| formula | symmetry | system | method | average volume per atom [Å3/atom] | measured |
|---|---|---|---|---|---|
| sodium tantalum iodide (NaTaI6) | C2/m, #12 | - | r²SCAN+D3(BJ) | 38.9 | - |
| C6H6N2O4S | Cc, #9 | - | rVV10 | 10.1 | volume = 10.65 Å³/atom (291 K, diffraction) |
| MnCuCo4Sn2 | P4/mmm | +0.75% biaxial strain in the (001) plane | PET-OMat-S (machine-learned potential) | 13.4 | - |
| Fe-Pt compound FePt3 | R-3m, #166 | - | r²SCAN | 14.7 | FePt3 (Pm-3m): volume = 14.42 Å³/atom (diffraction) |